* Al5P2As2Bi (R3m): DFT-r2SCAN density of states within about 0.2 eV of the Fermi level 0.045 states/eV per atom
* LuNi2B2C (I4/mmm), under uniaxial strain of +0.5% in the [001] direction: DFT-PBEsol density of states within about 0.2 eV of the Fermi level 0.511 states/eV per atom, Drude plasma energy (mean over directions) 4.681 eV, Drude plasma energy (in the basal plane) 4.707 eV, Drude plasma energy (along c) 4.630 eV, resistivity times mean free path, ρλ (mean over directions) 9.793 10⁻¹⁶ Ω m², resistivity times mean free path, ρλ (in the basal plane) 9.881 10⁻¹⁶ Ω m²; vs measured: unstrained LuNi2B2C (I4/mmm): plasma energy = 4 eV (single crystal), plasma energy = 3.3 eV (in the basal plane, infrared reflectance)
* Ta3Zr3CN2 (P3m1): LDA (VWN) density of states within about 0.2 eV of the Fermi level 0.617 states/eV per atom
* NbAu4 (I4/m), under uniaxial strain of -2.4% in the [001] direction: HSEsol density of states within about 0.2 eV of the Fermi level 0.665 states/eV per atom, energy relative to the unstrained cell 3.843 meV/atom, uniaxial stress, positive in tension -2.639 GPa
* Lu2Mn3NiGe4 (C222): DFT (LDA) density of states within about 0.2 eV of the Fermi level 0.649 states/eV per atom, spin polarisation near the Fermi level -8.30 %, largest spin moment on one atom 1.920 μB
* Ta7Al (Cmmm): DFT-r2SCAN (remark: doubtful: the average over energy may be far from the value at the Fermi level itself, and can even change the other way) density of states within about 0.2 eV of the Fermi level 1.121 states/eV per atom
* ordered YHf0.5Ti1.5Ir2 (C222), under uniaxial strain of -1.6% in the [100] direction: DFT-HSE06 density of states within about 0.2 eV of the Fermi level 0.765 states/eV per atom, energy relative to the unstrained cell 2.664 meV/atom, uniaxial stress, positive in tension -2.498 GPa
* Ru3Al5 (Cmm2): DFT-PBEsol (remark: doubtful: it relaxed to a cell whose proportions differ from the given one's by over 8%) density of states within about 0.2 eV of the Fermi level 0.297 states/eV per atom